With DFT (PBE), we obtain for BePd in Pm-3m (on the lattice of BeNi) a density of states within about 0.2 eV of the Fermi level of 0.293 states/eV per atom and a mean Fermi velocity of 6.782 10⁵ m/s.
Calculations on tetragonal ordered In₀.₅Al₀.₅P in P4̄m2, #115 (-3.6% uniaxial strain along [100], other dimensions held) with GW (G0W0@LDA) yield a calculated smallest direct gap of 2.229 eV. Experiment gives In0.5Al0.5P (alloy, F-43m) a smallest direct gap of 2.69 eV (film, 5 K).
Calculations on rhombohedral TiBaF₆ in R3̄m, #166 (on the lattice of BaGeF6) with DFT (r2SCAN) yield a bulk modulus of 74 GPa.
Calculations on AgIn in P-6m2 with DFT (PBE) yield a calculated band gap of 0.00 eV.
With DFT (PBEsol), we obtain for alpha-AlLiO₂ (at 1.5 GPa) a volume of 8.0 Å³ per atom. As measured, AlLiO2 (P41212) at ambient pressure has a volume of 10.43 Å³/atom (345 K, diffraction).
Calculations on CuAu-ordered GaP₀.₅As₀.₅ with DFT (PBEsol) yield a lattice constant a of 3.923 Å, a lattice constant c of 5.545 Å, a density of 4.775 g/cm³, a mean distance to the nearest neighbour of 2.387 Å, a shortest distance from Ga to its first shell of neighbours of 2.373 Å and a longest distance from Ga to its first shell of neighbours of 2.432 Å.
With DFT (PBEsol), we obtain for Ti in P6/mmm (-1% uniaxial strain along [1-100]) a lattice constant a of 4.485 Å, a lattice constant c of 2.804 Å, a density of 4.849 g/cm³, a mean distance to the nearest neighbour of 2.652 Å, a shortest distance from Ti to its first shell of neighbours of 2.575 Å and a longest distance from Ti to its first shell of neighbours of 2.959 Å. Experiment gives unstrained Ti (α (hcp), P63/mmc) a density of 4.508 g/cm³ (298 K). Experiment gives unstrained Ti (ω, hexagonal, P6/mmm) a = 4.625, c = 2.813 Å (298 K).
With DFT (PBEsol), we obtain for VMoN in I41md a resistivity times mean free path, ρλ (along c) of 12.79 10⁻¹⁶ Ω m².
Calculations on diamond cubic Si in Fd-3m with DFT (PBEsol) yield a shear modulus (Hill average) of 61.60 GPa, a Young's modulus (Hill average) of 151.6 GPa, an elastic constant C11 of 156.4 GPa, an elastic constant C12 of 62.40 GPa and an elastic constant C44 of 73.82 GPa. Measurements on it find a shear modulus of 65.97 GPa (298 K), a Young's modulus of 169 GPa (single crystal, bulk crystal), a C11 of 165.7 GPa (diamond cubic, single crystal, 300 K, picosecond acoustics phonon imaging), a C12 of 64 GPa (single crystal, 300 K) and a C44 of 79.62 GPa (cubic, single crystal, 298 K).
With DFT (r2SCAN), we obtain for cubic perovskite TaKO₃ (-3% uniaxial strain along [001]) a volume of 12.5 Å³ per atom. When unstrained TaKO3 (Pm-3m) is measured, the volume is 12.69 Å³/atom (298 K, diffraction).
Calculations on tetragonal In in I4/mmm, #139 with DFT (r2SCAN) yield a resistivity times mean free path, ρλ (in the basal plane) of 6.742 10⁻¹⁶ Ω m² and a resistivity times mean free path, ρλ (along c) of 7.753 10⁻¹⁶ Ω m².
With DFT (PBEsol), we obtain for cubic PtAg₂Cl₆ in Fm3̄m, #225 a volume of 22.1 Å³ per atom.